MgCdZn2S4 (space group P3m1), +1.5% uniaxial strain along [0001]
functional: MACE-MPA-0 (machine-learned potential)
mean atomic volume: 22.6 Å^3/atom

K3Ru2OBr10 (space group I4/mmm)
functional: MACE-MPA-0 (machine-learned potential)
remark: without LO-TO splitting
maximum zone-center phonon frequency (no LO-TO splitting): 870 cm⁻¹

ordered Sn0.5Ge0.5Se0.875Te0.125 (space group #6)
functional: HSE06@PBE
calculated band gap: 1.08 eV

AlTiY2O6 (space group #225)
functional: DFT (PBE)
mean density of states in a window of roughly ±0.2 eV centred on EF: 0.424 states/eV per atom
near-EF spin polarization: 56.00 %
maximum spin magnetic moment on a single atom: 0.327 Bohr magnetons

W2Nb (space group I4/mmm)
functional: DFT (PBEsol)
calculated density: 15.73 g/cm³
nearest-neighbor distance averaged over all atoms: 2.744 angstrom
cell parameter a: 3.184 angstrom
cell parameter along the c axis: 9.589 angstrom
mean Nb-site bond distance (CN = 8): 2.778 angstrom

zirconium(IV) sulfide (space group #137)
functional: DFT (PBEsol)
CBM effective mass: 0.15 m₀

hcp cadmium metal, under 2 GPa pressure
functional: DFT (PBE)
mean density of states in a window of roughly ±0.2 eV centred on EF: 0.214 states/eV per atom
average Fermi velocity: 13.63 10⁵ m/s

Pb3Si2C (space group I-4m2)
functional: DFT-LDA
bulk modulus: 61 GPa

rammelsbergite (NiAs2) (space group Pnnm)
functional: WC
mean density of states in a window of roughly ±0.2 eV centred on EF: 0.398 states/eV per atom

In2Sc5N7 (space group #139), -1% isotropic strain within the (110) plane
functional: DFT (PBE)
cell parameter a: 3.224 angstrom
cell parameter along the c axis: 31.91 angstrom
calculated density: 5.533 g/cm³
nearest-neighbor distance averaged over all atoms: 2.234 angstrom
shortest In–neighbor distance in the first coordination shell: 2.260 angstrom
longest In–neighbour distance in the first coordination sphere: 2.346 angstrom

AuNaTe (space group #194), ε_[0001] = -0.5%, uniaxial
functional: vdW-DF
remark: without LO-TO splitting
maximum zone-center phonon frequency (no LO-TO splitting): 167 cm⁻¹

WSSe, sheet
functional: revPBE
remark: doubtful
E_vac − E_CBM: 4.06 eV

CsCl-type CoSi (space group Pm-3m)
functional: DFT-LDA
remark: without LO-TO splitting
maximum zone-center phonon frequency (no LO-TO splitting): 284 cm⁻¹
experiment: CoSi (B20 cubic, P213): highest zone-centre phonon = 423.4 cm⁻¹ (single crystal, 40 K, inelastic neutron scattering)

Ga4AsBi3 (space group Amm2)
functional: DFT (PBE)
remark: without LO-TO splitting
maximum zone-center phonon frequency (no LO-TO splitting): 202 cm⁻¹

ordered SrZr0.5Hf0.5O3 (space group #124)
functional: DFT (PBEsol)
CBM effective mass: 0.67 m₀

Sr2TiNbO6 (space group I4/m), +3% biaxial strain in the (001) plane
functional: AM05
calculated band gap: 0.00 eV

WNbSi4 (space group #11), +1.2% isotropic strain within the (001) plane
functional: DFT (PBEsol)
calculated band gap: 0.00 eV

cubic hafnium dioxide (space group #225), under 4 GPa pressure
functional: HSEsol
calculated band gap: 5.34 eV
experiment: HfO2 (phase not stated) at ambient pressure: band gap = 5.9 eV

GaAu2Gd2P (space group #187), under 8 GPa pressure
functional: DFT (PBEsol)
cell parameter a: 4.270 angstrom
cell parameter along the c axis: 7.221 angstrom
calculated density: 11.79 g/cm³
nearest-neighbor distance averaged over all atoms: 2.657 angstrom
shortest Ga–neighbor distance in the first coordination shell: 2.465 angstrom
longest Ga–neighbour distance in the first coordination sphere: 2.465 angstrom

monoclinic indium germanate, under 5 GPa pressure
functional: DFT (PBEsol)
longest Ge–neighbour distance in the first coordination sphere: 1.755 angstrom
relative volume variation: -3.430 %

TaTi3Si4 (space group Pmmm), -2% uniaxial strain along [001]
functional: DFT (PBEsol)
longest Si–neighbour distance in the first coordination sphere: 2.886 angstrom
mean transverse strain ε_trans: 0.917 %

Al7Co3Ti6 (space group #25), under 10 GPa pressure
functional: DFT (PBEsol)
net magnetization: 0.00 Bohr magnetons per atom

ordered Ba0.5Sr0.5TiO3 (space group #6), +1.6% isotropic strain within the (100) plane
functional: rigid-ion Morse (force field)
mean atomic volume: 12.6 Å^3/atom

TiWSe2Te2 (space group #156)
functional: PBE+D3(BJ)
mean atomic volume: 22.5 Å^3/atom

FeBi2ScO6 (space group #146), +2% isotropic strain within the (0001) plane
functional: PBEsol+U
net magnetization: 0.50 Bohr magnetons per atom

rock-salt lanthanum monosulfide (space group #225)
functional: SCAN
ΔHf: -2.46 eV/atom
experiment: formation enthalpy = -2.36 eV/atom (298 K)

Be2PbGe2 (space group #129)
functional: DFT-LDA
mean atomic volume: 16.3 Å^3/atom

rock-salt YSb (space group Fm-3m)
functional: AM05
mean atomic volume: 28.7 Å^3/atom
experiment: volume = 29.28 Å³/atom (diffraction)

AgYOS (space group #156)
functional: SevenNet-l3i5 (machine-learned potential)
mean atomic volume: 22.6 Å^3/atom

ordered InSe0.75S0.25 (space group #156)
functional: MACE-MPA-0+D3(BJ) (machine-learned potential)
bulk modulus: 32 GPa

Ti5ZrN6 (space group #12)
functional: DFT (PBEsol)
cell parameter a: 13.18 angstrom
lattice parameter b: 3.019 angstrom
cell parameter along the c axis: 6.042 angstrom
calculated density: 5.883 g/cm³
nearest-neighbor distance averaged over all atoms: 2.084 angstrom
conventional unit cell angle β: 103.3 °

Al2In5SbAs6 (space group #44)
functional: PBE0
calculated band gap: 1.15 eV